Calculated properties

1. (11-20) PbSnSSe surface [R3m], 8.4 Å slab: DFT-PBEsol E_vac − E_VBM 4.49 eV
2. (010) orthorhombic MgSiN2 surface [Pna21], 6.5 Å slab: DFT (LDA) E_vac − E_VBM 5.83 eV
3. Sb2STe2 [R3m], atomically thin sheet, thickness of 2 layers: PBE+D3(BJ) (remark: doubtful) E_vac − E_VBM 4.21 eV
4. Al5P2As3 [R3m], (11-20) surface, 8.0 Å film: HSE03 E_vac − E_VBM 5.86 eV
5. (11-20) CsCd4As3 surface [R-3m], 11.2 Å slab: DFT-r2SCAN E_vac − E_VBM 4.02 eV
6. (11-20) K2Sn2AsSb surface [P3m1], 4.3 Å slab: PBE0@PBE E_vac − E_VBM 3.80 eV
7. epsilon-InSe, atomically thin sheet, thickness of 3 layers: HSEsol E_vac − E_VBM 5.96 eV
8. WMoTeSe3, atomically thin sheet: PW91 (remark: doubtful) E_vac − E_VBM 4.83 eV
9. w-BN [P63mc], (11-20) surface, 7.6 Å film: DFT-PBE E_vac − E_VBM 6.62 eV
10. (111) fluorite-type PbF2 surface, 3.5 Å slab: DFT-PBE E_vac − E_VBM 6.84 eV
11. LaSi2NbO8 [I-4m2], (100) surface, 6.9 Å film: DFT-PBEsol E_vac − E_VBM 7.21 eV
12. (0001) CaMg2Bi2 surface [P-3m1], 15.2 Å slab: PBE0@PBE E_vac − E_VBM 4.40 eV
13. ZrS2 [P-3m1], atomically thin sheet, thickness 1 layer: HSE06@PBE E_vac − E_VBM 6.94 eV; vs experiment: ZrS2 (P-3m1): ionisation energy 6.9 eV (single crystal, (001) face, photoemission threshold)
14. In2Ga3PAs4 [I-4m2], (100) surface, 8.2 Å film: TPSS E_vac − E_VBM 4.91 eV
15. (11-20) Pb2SeTe surface [R-3m], 8.9 Å slab: HSE06@PBE E_vac − E_VBM 4.97 eV
16. (110) NaCl-type SrS surface, 12.7 Å slab: HSE06@PBE E_vac − E_VBM 4.83 eV